formula  space group  system  theory  remark  electron affinity χ [eV]  expt.
ordered In0.4Ga0.6As0.4Sb0.6  Imm2  (010) face, 8.6 Å thick  PBEsol  -  4.15  -
ordered RbAuSe0.5Te0.5  Amm2  (010) face, 7.0 Å thick  HSEsol  doubtful: the cells may differ in a second way, such as a distortion that only some of them made, so their differences needn't come from the stated change  2.52  -
RbNaMgO2  -  film with its surfaces parallel to the (001) planes, approximately 9 Å thick, indexed in the ordered unit cell, with K on the outermost Rb sites  r²SCAN  -  1.51  -
KLiZnTe2  C2/m  (100) surface, 12.0 Å film  HSE06  -  2.28  -
LiGeBiTe3  P3m1  (11-20) surface, 6.4 Å film  HSE06  -  4.05  -
KClF6  R-3  (11-20) face, 3.7 Å thick  HSE06  doubtful  4.36  -
LiMnF4  P21/c  (001) surface, 13.1 Å film  r2SCAN+rVV10  -  5.34  -
AgIn2SbTe2  Cmc2_1  (110) face, 13.7 Å thick  HISS  -  3.85  -
MgCu2SiSSe3  Cm  (010) face, 7.9 Å thick  SCAN+rVV10  -  3.73  -
Rb4IrO4  C2/m  (010) face, 6.5 Å thick  HSE06  doubtful: two programs disagree under PBEsol  0.64  -
La3Ti2N6  -  film with its surfaces parallel to the (101) planes, approximately 8 Å thick, indexed in the ordered unit cell, with V on the outermost Ti sites  r²SCAN  -  3.16  -
Sb6S4Te5  C2/m  sheet, 2 layers  MS-B86bl  -  4.56  -
TlCdSb  Pnma  (010) face, 4.9 Å thick  vdW-DF-C09  -  3.45  -
HC2N3  Cmc2_1  (110) face, 7.7 Å thick  LDA  -  3.85  -
GaAl2P3  P31m  (10-10) surface, 17.3 Å film  PBEsol  -  3.98  -
AlSiO3  P-31m  (10-10) face, 8.2 Å thick  PBEsol  -  2.26  -
PbCl2  -  (001) film, about 9 Å thick  rev-vdW-DF2  -  3.59  -
tetragonal YOCl  P4/nmm  (100) surface, 5.8 Å film  PBEsol  -  1.97  -
CaAlAsO  P6_3mc  (11-20) face, 5.8 Å thick  PBEsol  -  2.98  -
Ca2PF  Pmmn  (010) face, 8.5 Å thick  WC  -  1.73  -
KTlSe2  I4/mcm  (100) surface, 12.0 Å film  r²SCAN  -  4.29  -
Sb2SSeTe  -  neutral vacancy on the Se sublattice in a sheet, 20-atom supercell  HSEsol  -  4.30  -
MgGaAs  C2  (100) face, 14.8 Å thick  r²SCAN  -  4.25  -
CdTe (cadmium(II) telluride)  Pnma  (001) face, 11.5 Å thick  HSE06  -  3.82  CdTe (F-43m): electron affinity 4.28 eV
Mg2V2O7 (magnesium pyrovanadate)  C2/m  (110) face, 15.1 Å thick  HSE06  -  4.13  -
BaTiO3 (barium metatitanate)  P2_1/m  (001) face, 18.9 Å thick  vdW-DF  -  1.13  BaTiO3 (phase not stated): electron affinity 3.82 eV (conduction band minimum relative to vacuum)
Fr2RbLuF6  Fm-3m  (110) surface, 10.2 Å film  r2SCAN+D3(BJ)-ATM  -  1.42  -
ordered Ga0.25Al0.75P0.5As0.5  P3m1  (11-20) face, 5.9 Å thick  PBEsol  -  4.58  -
KRhTe2  P-3m1  (10-10) face, 10.6 Å thick  HSE03+SOC  -  3.84  -
Tl2Se5  C2/m  (110) face, 12.3 Å thick  WC  -  3.44  -
CsRb2LaF6  C2/m  (010) surface, 14.0 Å film  vdW-DF3-opt1  -  1.99  -
B2NP  R3m  (11-20) face, 5.8 Å thick  HSE06  -  4.00  -